First-principles data

Compound	Symmetry	Method	Average volume per atom [Å3/atom]	experiment
Sr4Ir2Zn3	C2/m, No. 12	r²SCAN	26.8	-
C6H16B10	P-1	r²SCAN+rVV10	8.8	volume = 9.52 Å³/atom (296 K, diffraction)
Ti4CSe5	C2/m	r²SCAN	18.4	-
La(CN2)Br	P21/m	r²SCAN	17.0	-
PbFe2PaO8	I-4m2, No. 119	r²SCAN+U	13.2	-
La3CoZn	C2/m, No. 12	r²SCAN	26.7	-
Cs8H5F3	R-3m, No. 166	r²SCAN+rVV10	28.9	-
LaBiO2Se	P2_1/m, No. 11	r²SCAN	21.2	-
SrPd2Cu3	P6/mmm, No. 191	r²SCAN	16.8	-
CsPCl6	R-3m, No. 166	r²SCAN+rVV10	27.9	-
Ba2Mg3In4Ga	P-4m2, No. 115	r²SCAN	28.6	-
Co3Ir	Pmmm, No. 47	r²SCAN	12.0	-